Zn4Cd2Mg6Te3S9 [No. 6] / HSE06 / strong-absorption onset (α = 10 μm⁻¹): 3.848 eV / reflectivity R(λ = 589 nm): 17.89 % / refractive index n (λ = 589 nm): 2.465 / 589 nm extinction coefficient: 0.043 / refractive index n (λ = 193 nm): 2.753 / 193 nm extinction coefficient: 1.798
ordered In0.25Al0.75Se [No. 186], lattice fixed to that of InAl3Te4 / HSE06+D3(BJ) / strong-absorption onset (α = 10 μm⁻¹): 2.907 eV / reflectivity R(λ = 589 nm): 20.36 % / refractive index n (λ = 589 nm): 2.640 / 589 nm extinction coefficient: 0.105 / refractive index n (λ = 193 nm): 1.722 / 193 nm extinction coefficient: 1.828
B2PN [Amm2] / HSE12s / strong-absorption onset (α = 10 μm⁻¹): 2.404 eV / reflectivity R(λ = 589 nm): 26.39 % / refractive index n (λ = 589 nm): 3.097 / 589 nm extinction coefficient: 0.204 / refractive index n (λ = 193 nm): 1.910 / 193 nm extinction coefficient: 0.709
beta-lead(II) oxide / LDA / strong-absorption onset (α = 10 μm⁻¹): 2.567 eV / reflectivity R(λ = 589 nm): 28.07 % / refractive index n (λ = 589 nm): 3.253 / 589 nm extinction coefficient: 0.022 / refractive index n (λ = 193 nm): 1.733 / 193 nm extinction coefficient: 1.659; vs experimental value: refractive index 2.61 (massicot, at 589 nm)
MgCu2SiSSe3 [No. 8], lattice fixed to that of Cu2MnSiSSe3 / LC-ωPBE (remark: doubtful: the result may have an error that comes from the set-up or the analysis) / strong-absorption onset (α = 10 μm⁻¹): 7.615 eV
BiInSb2S3Te3 [No. 6] / HSE06+D3(BJ) (remark: doubtful) / strong-absorption onset (α = 10 μm⁻¹): 1.435 eV
lithium silver chromium oxide LiAgCrO4 [No. 82], uniaxial [001] strain of +3.6% / HSE06 / strong-absorption onset (α = 10 μm⁻¹): 3.519 eV / reflectivity R(λ = 589 nm): 11.39 % / refractive index n (λ = 589 nm): 2.019 / 589 nm extinction coefficient: 0.000 / refractive index n (λ = 193 nm): 1.940 / 193 nm extinction coefficient: 0.698
SiC2N4 [No. 224], (111) biaxial strain, ε = +3.6% / evGW@r2SCAN / strong-absorption onset (α = 10 μm⁻¹): 8.224 eV / reflectivity R(λ = 589 nm): 4.150 % / refractive index n (λ = 589 nm): 1.512 / 589 nm extinction coefficient: 0.000 / refractive index n (λ = 193 nm): 1.715 / 193 nm extinction coefficient: 0.000
MgCuAgSiSe4 [No. 82] / r2SCAN / strong-absorption onset (α = 10 μm⁻¹): 2.390 eV / reflectivity R(λ = 589 nm): 25.08 % / refractive index n (λ = 589 nm): 2.987 / 589 nm extinction coefficient: 0.228 / refractive index n (λ = 193 nm): 2.300 / 193 nm extinction coefficient: 1.645
Al3B3N3SbP2 [P31m], +0.75% biaxial strain in the (0001) plane / PBEsol / strong-absorption onset (α = 10 μm⁻¹): 2.431 eV / reflectivity R(λ = 589 nm): 30.02 % / refractive index n (λ = 589 nm): 3.420 / 589 nm extinction coefficient: 0.108 / refractive index n (λ = 193 nm): 2.762 / 193 nm extinction coefficient: 2.018
sodium gallium telluride NaGaTe2 [No. 115], (001) biaxial strain, ε = +1% / PBEsol / strong-absorption onset (α = 10 μm⁻¹): 2.311 eV / reflectivity R(λ = 589 nm): 27.45 % / refractive index n (λ = 589 nm): 3.164 / 589 nm extinction coefficient: 0.325 / refractive index n (λ = 193 nm): 1.412 / 193 nm extinction coefficient: 2.114
SnGe2SiO8 [No. 81] / PBE0-1/3 / strong-absorption onset (α = 10 μm⁻¹): 7.211 eV / reflectivity R(λ = 589 nm): 4.845 % / refractive index n (λ = 589 nm): 1.565 / 589 nm extinction coefficient: 0.000 / refractive index n (λ = 193 nm): 1.794 / 193 nm extinction coefficient: 0.000
face-centered cubic argon / HSE06+D3 / strong-absorption onset (α = 10 μm⁻¹): 10.72 eV / reflectivity R(λ = 589 nm): 1.731 % / refractive index n (λ = 589 nm): 1.303 / 589 nm extinction coefficient: 0.000 / refractive index n (λ = 193 nm): 1.347 / 193 nm extinction coefficient: 0.000; vs experimental value: refractive index 1.291 (solid, at 589 nm, 20 K)
SnAg2BeTe3S [No. 1] / PBEsol / strong-absorption onset (α = 10 μm⁻¹): 1.159 eV / reflectivity R(λ = 589 nm): 29.25 % / refractive index n (λ = 589 nm): 3.082 / 589 nm extinction coefficient: 0.873 / refractive index n (λ = 193 nm): 1.573 / 193 nm extinction coefficient: 2.026
Cu2AlBS4 [C2] / revTPSS / strong-absorption onset (α = 10 μm⁻¹): 2.931 eV / reflectivity R(λ = 589 nm): 25.39 % / refractive index n (λ = 589 nm): 3.031 / 589 nm extinction coefficient: 0.012 / refractive index n (λ = 193 nm): 2.930 / 193 nm extinction coefficient: 1.506
silicon tetrachloride [No. 217], at p = 1.5 GPa / HSE06+D3 / strong-absorption onset (α = 10 μm⁻¹): 7.841 eV / reflectivity R(λ = 589 nm): 5.845 % / refractive index n (λ = 589 nm): 1.638 / 589 nm extinction coefficient: 0.000 / refractive index n (λ = 193 nm): 1.864 / 193 nm extinction coefficient: 0.000
Ga4P3Sb [I-42m] / PBEsol / strong-absorption onset (α = 10 μm⁻¹): 1.983 eV / reflectivity R(λ = 589 nm): 41.90 % / refractive index n (λ = 589 nm): 4.551 / 589 nm extinction coefficient: 0.718 / refractive index n (λ = 193 nm): 1.068 / 193 nm extinction coefficient: 2.707
LuAP [No. 160] / r2SCAN / strong-absorption onset (α = 10 μm⁻¹): 5.886 eV / reflectivity R(λ = 589 nm): 11.97 % / refractive index n (λ = 589 nm): 2.058 / 589 nm extinction coefficient: 0.000 / refractive index n (λ = 193 nm): 2.975 / 193 nm extinction coefficient: 0.708; vs experimental value: LuAlO3 (Pnma): refractive index 1.94 (298 K, Ce-activated)
hafnium zirconium molybdenum oxide HfZrMo4O16 [No. 5], (001) biaxial strain, ε = +1% / evGW0@r2SCAN / strong-absorption onset (α = 10 μm⁻¹): 5.235 eV / reflectivity R(λ = 589 nm): 13.60 % / refractive index n (λ = 589 nm): 2.169 / 589 nm extinction coefficient: 0.000 / refractive index n (λ = 193 nm): 3.008 / 193 nm extinction coefficient: 1.214
chalcopyrite copper gallium diselenide [No. 122], ε_biax = +1.6% in the (110) plane, all other strains zero / r2SCAN / strong-absorption onset (α = 10 μm⁻¹): 1.729 eV / reflectivity R(λ = 589 nm): 34.02 % / refractive index n (λ = 589 nm): 3.260 / 589 nm extinction coefficient: 1.271 / refractive index n (λ = 193 nm): 2.096 / 193 nm extinction coefficient: 1.780; vs experimental value: unstrained CuGaSe2 (chalcopyrite, I-42d): refractive index 2.8
zinc antimonate [No. 5], lattice fixed to that of ZnV2O6 / PBEsol (remark: doubtful: the cells may differ in a second way, such as a distortion that only some of them made, so their differences needn't come from the stated change) / strong-absorption onset (α = 10 μm⁻¹): 1.975 eV / reflectivity R(λ = 589 nm): 19.67 % / refractive index n (λ = 589 nm): 2.453 / 589 nm extinction coefficient: 0.539 / refractive index n (λ = 193 nm): 2.007 / 193 nm extinction coefficient: 0.654
2H-tungsten ditelluride [No. 194], at p = 1 GPa / LAK / strong-absorption onset (α = 10 μm⁻¹): 1.530 eV / reflectivity R(λ = 589 nm): 40.89 % / refractive index n (λ = 589 nm): 4.277 / 589 nm extinction coefficient: 1.046 / refractive index n (λ = 193 nm): 1.498 / 193 nm extinction coefficient: 2.323
SnRb2H5F [No. 107], uniaxial [100] strain of +1.5% / r2SCAN / strong-absorption onset (α = 10 μm⁻¹): 5.001 eV / reflectivity R(λ = 589 nm): 7.259 % / refractive index n (λ = 589 nm): 1.738 / 589 nm extinction coefficient: 0.000 / refractive index n (λ = 193 nm): 2.235 / 193 nm extinction coefficient: 0.812
lead metaniobate [No. 51], lattice fixed to that of BaNb2O6 / r2SCAN / strong-absorption onset (α = 10 μm⁻¹): 3.207 eV / reflectivity R(λ = 589 nm): 20.22 % / refractive index n (λ = 589 nm): 2.634 / 589 nm extinction coefficient: 0.000 / refractive index n (λ = 193 nm): 1.583 / 193 nm extinction coefficient: 1.529; vs experimental value: unstrained PbNb2O6 (phase not stated): refractive index 2.4 (at 671 nm, least principal value)
Cs2PbZn2S4 [C2/m], -0.8% biaxial strain in the (001) plane / HSE06 / strong-absorption onset (α = 10 μm⁻¹): 3.845 eV / reflectivity R(λ = 589 nm): 17.38 % / refractive index n (λ = 589 nm): 2.430 / 589 nm extinction coefficient: 0.000 / refractive index n (λ = 193 nm): 1.890 / 193 nm extinction coefficient: 1.529
SbP3 [No. 146] / OFR2 / strong-absorption onset (α = 10 μm⁻¹): 1.052 eV / reflectivity R(λ = 589 nm): 55.56 % / refractive index n (λ = 589 nm): 3.757 / 589 nm extinction coefficient: 3.345 / refractive index n (λ = 193 nm): 1.207 / 193 nm extinction coefficient: 2.467
germanium diselenide [No. 92], +4.5% shear, axes [100] and [001] / r2SCAN / strong-absorption onset (α = 10 μm⁻¹): 2.096 eV / reflectivity R(λ = 589 nm): 34.26 % / refractive index n (λ = 589 nm): 3.754 / 589 nm extinction coefficient: 0.491 / refractive index n (λ = 193 nm): 2.002 / 193 nm extinction coefficient: 1.794; vs experimental value: unstrained GeSe2 (phase not stated): refractive index 2.83 (at 589 nm, middle principal value)
B6NP5 [No. 25], (001) biaxial strain, ε = +1.5% / HSE06 / strong-absorption onset (α = 10 μm⁻¹): 4.412 eV / reflectivity R(λ = 589 nm): 23.38 % / refractive index n (λ = 589 nm): 2.872 / 589 nm extinction coefficient: 0.011 / refractive index n (λ = 193 nm): 4.215 / 193 nm extinction coefficient: 1.471
Zn2Cd2S2SeTe [Fmm2] / GAM / strong-absorption onset (α = 10 μm⁻¹): 2.481 eV / reflectivity R(λ = 589 nm): 23.41 % / refractive index n (λ = 589 nm): 2.841 / 589 nm extinction coefficient: 0.290 / refractive index n (λ = 193 nm): 1.808 / 193 nm extinction coefficient: 1.699
aluminum tin tantalum oxide AlSn2TaO6 [No. 225], lattice fixed to that of ScSn2TaO6 / r2SCAN / strong-absorption onset (α = 10 μm⁻¹): 3.443 eV / reflectivity R(λ = 589 nm): 23.11 % / refractive index n (λ = 589 nm): 2.852 / refractive index n (λ = 193 nm): 1.424 / 193 nm extinction coefficient: 2.083
sulfur dioxide [No. 41], uniaxial [100] strain of +1.6%, laterally clamped / rev-vdW-DF2 / strong-absorption onset (α = 10 μm⁻¹): 3.405 eV / reflectivity R(λ = 589 nm): 9.141 % / refractive index n (λ = 589 nm): 1.867 / 589 nm extinction coefficient: 0.000 / refractive index n (λ = 193 nm): 1.643 / 193 nm extinction coefficient: 0.016; vs experimental value: SO2 (Aea2): refractive index 1.48 (film, at 670 nm, 85 K, two-angle laser interferometry)
InAl5P2As4 [P3m1] / HSE06 / strong-absorption onset (α = 10 μm⁻¹): 3.397 eV / reflectivity R(λ = 589 nm): 25.41 % / refractive index n (λ = 589 nm): 3.033 / 589 nm extinction coefficient: 0.004 / refractive index n (λ = 193 nm): 1.950 / 193 nm extinction coefficient: 2.778